Computed values

| Compound | Symmetry | Case | Method | Remark | Result | lab value |
|---|---|---|---|---|---|---|
| ordered Sn0.25Si0.25Ge0.5 | P-4m2, tetragonal | - | GGA-PBEsol | - | length of lattice vector a 4.105 Å; c-axis lattice parameter 5.848 Å; mass per unit volume 4.922 g/cm^3; average nearest-neighbor distance 2.481 Å | - |
| TiWC | R3m, rhombohedral | - | PW91 | - | cell volume per atom 12.8 Å3/atom | - |
| NbW2 | I4/mmm, tetragonal | - | DFT-LDA | - | elastic Debye temperature θD 370.7 K | - |
| Zr2TaHfN4 | P-6m2, hexagonal | - | PW91 | - | cell volume per atom 11.7 Å3/atom | - |
| rock-salt BaS | Fm-3m, cubic | -1.5% biaxial strain in the (111) plane | GGA-PBEsol | - | length of lattice vector a 6.309 Å; mass per unit volume 4.484 g/cm^3; average nearest-neighbor distance 3.154 Å; minimum first-shell distance around Ba 3.154 Å; distance from Ba to its farthest first-shell neighbor 3.154 Å; ε⊥ (normal to the (111) plane) 1.425 % | unstrained BaS (Fm-3m): density = 4.25 g/cm³ (given as specific gravity); unstrained BaS (rock salt, Fm-3m): a = 6.39 Å |
| K2ICl | P4/mmm | - | GGA-PBE | - | electron effective mass m* 0.40 mₑ | - |
| AlB2-type YB2 | - | at 8 GPa | GGA-PBEsol | without LO-TO splitting | ω_max(Γ) 675 cm^-1 | - |
| Ba4Se3O | Pm-3m, cubic | - | GGA-PBE | - | K0 39 GPa | - |
| B2 MgAg | Pm-3m, cubic | at 2.5 GPa | EAM (force field) | without LO-TO splitting | ω_max(Γ) 251 cm^-1 | - |
| TiMoC | R3m, rhombohedral | - | RPBE | - | cell volume per atom 13.0 Å3/atom | - |
| PtCuAl | P3m1, trigonal | - | GGA-PBEsol | - | ΔEf -0.34 eV atom⁻¹ | - |
| HgGa2Te4 | I-4, tetragonal | on the lattice of HgIn2Te4 | GGA-PBEsol | - | average nearest-neighbor distance 2.705 Å; mean distance between the gallium site and the 4 closest atoms 2.680 Å | - |
| bcc Rb | - | - | optB88-vdW | - | cell volume per atom 71.3 Å3/atom | volume = 88.56 Å³/atom (90 K, diffraction) |
| AlBNAs | R3m, rhombohedral | - | GGA-PBEsol | - | softest optical mode frequency at q = 0 (negative if unstable) 151.7 cm^-1 | - |
| cubic BAs | F-43m, cubic | - | PET-MAD-S 1.6 (machine-learned potential) | - | cell volume per atom 13.7 Å3/atom | volume = 13.63 Å³/atom (diffraction) |
| GaSb | - | at 2 GPa | GGA-PBEsol | doubtful: the gap is so narrow that the bands may be inverted | electron effective mass m* 0.02 mₑ | GaSb (F-43m) at ambient pressure: electron mass = 0.042 m_e (averaged) |
| hcp Mg | P63/mmc, hexagonal | - | PBE+D3 | doubtful | electronic density of states near the Fermi level (within about 0.4 eV) 0.305 states/eV per atom | - |
| In2AlN3 | P-3m1, trigonal | -2.4% uniaxial strain along [0001] | GGA-PBEsol | - | vL (polycrystal) 7.088 km/s; aggregate shear-wave velocity VS 4.034 km/s; elastic Debye temperature θD 600.3 K | - |
| rutile-type MgH2 | - | +6.75% shear strain between [001] and [100] | GW (G0W0 from LDA) | - | calculated minimum direct band gap 6.226 eV | - |
| rock-salt NaF | - | - | GGA-PBEsol | - | VRH Poisson's ratio 0.235; vL (polycrystal) 5.731 km/s; aggregate shear-wave velocity VS 3.374 km/s; elastic Debye temperature θD 481.1 K | Poisson's ratio = 0.24 (cubic, 293 K, polycrystal average from single-crystal data), longitudinal speed of sound = 5.66 km/s (rock salt, polycrystal), transverse speed of sound = 3.33 km/s (isotropic speed), Debye temperature = 473 K (298 K, from elastic constants) |
| AlRh | R-3m, rhombohedral | - | PET-OMAD-S (machine-learned potential) | - | G_Hill 99.10 GPa; Hill-averaged Young's modulus 253.3 GPa; second-order elastic constant C11 299.4 GPa; second-order elastic constant C12 135.8 GPa; second-order elastic constant C44 112.7 GPa; highest Γ-point phonon frequency of the simulation cell 313.7 cm^-1 | - |
| orthorhombic CaCl2 | Pnnm, orthorhombic | - | PET-OMAD-S (machine-learned potential) | doubtful | softest optical mode frequency at q = 0 (negative if unstable) 11.03 cm^-1 | - |
| α-MoB2 | P6/mmm | - | r2SCAN meta-GGA | - | ρλ perpendicular to the c-axis 5.553 10⁻¹⁶ Ω m²; ρλ along the c-axis 4.616 10⁻¹⁶ Ω m² | - |
| hcp Zn | P63/mmc | - | GGA-PBE | - | cell volume per atom 15.2 Å3/atom | volume = 15.21 Å³/atom (diffraction) |